Q: What does GGA-PBE give for ZnFeCa (space group No. 26)?
A: The mean atomic volume is 20.8 Å^3/atom.

Task: estimate the PBE+D3(BJ) result for Al₂Ga₅InSe₈ (space group No. 156) (-1.5% biaxial strain parallel to (0001)).
Answer: εzz (z normal to the (0001) plane) 0.878 %

Q: What does GGA-PBEsol give for GaInPAs (space group No. 160) (uniaxial strain ∥ [0001]: +0.75%)?
A: The frequency of the lowest Γ-point optical mode (negative values denote imaginary frequencies) is 55.12 cm-1.

Q: What does GFN1-xTB (tight binding) give for ruthenium metal (space group No. 229)?
A: The mean atomic volume is 15.2 Å^3/atom.
Experimentally, Ru (P63/mmc) has a volume of 13.55 Å³/atom (diffraction).

Q: What does PET-OMat-S (machine-learned potential) give for MoWCr₂N₄ (space group No. 8) (+1.2% biaxial strain parallel to (100))?
A: The mean atomic volume is 9.4 Å^3/atom.

Task: estimate the GGA-PBEsol result for Al₂GaAs₃ (space group No. 156) (+1.2% biaxial strain parallel to (0001)).
Answer: calculated lowest direct band-gap energy E_dir 0.830 eV

Q: What does GGA-PBE give for In₈Ni₂AuAg (space group No. 89) (remark: doubtful: it includes the strain energy of another functional's geometry)?
A: The formation enthalpy is -0.02 eV/atom.

Q: What does GGA-PBEsol give for Zn₂PdTi (space group No. 123) (+1.6% biaxial strain in (100), no Poisson relaxation)?
A: The average nearest-neighbor distance is 2.652 Å, the shortest bond length from Pd to its first coordination sphere is 2.616 Å and the maximum first-shell bond length around palladium is 2.616 Å.

Q: What does optB88-vdW give for NiPdSi₂ (space group No. 4)?
A: The DOS within ~0.2 eV of EF is 0.308 states/eV per atom.

Task: estimate the PBEsol+U result for ZnMgSSe (space group No. 156) (external pressure of 3 GPa).
Answer: effective mass of electrons 0.19 m0

Task: estimate the r²SCAN result for tetragonal zirconium oxide.
Answer: average high-frequency dielectric constant 5.104
Measurements on it find an electronic permittivity of 4.9 (tetragonal, average over directions).

Task: estimate the MS2 result for Hf₂LaKO₆ (space group No. 123) (remark: doubtful: it includes the strain energy of another functional's geometry).
Answer: formation enthalpy -3.46 eV/atom

Q: What does MACE-MPA-0 (machine-learned potential) give for ordered Ta₀.₅Nb₀.₅Al₃ (space group No. 12) (remark: without LO-TO splitting)?
A: The highest Γ-point phonon frequency is 371 cm-1.

Task: estimate the GGA-PBE result for PtPbF₆ (space group No. 166).
Answer: mean atomic volume 14.6 Å^3/atom

Q: What does SevenNet-l3i5 (machine-learned potential) give for In₃Mg (space group No. 123) (initially P4/mmm)?
A: The elastic modulus C11 is 38.35 GPa, the elastic modulus C12 is 32.95 GPa, the elastic modulus C13 is 31.41 GPa, the elastic modulus C33 is 38.33 GPa and the elastic modulus C44 is -0.61 GPa.

Q: What does LDA (VWN) give for Mo₄Ru (space group No. 139) (external pressure of 3 GPa)?
A: The DOS within ~0.2 eV of EF is 0.875 states/eV per atom.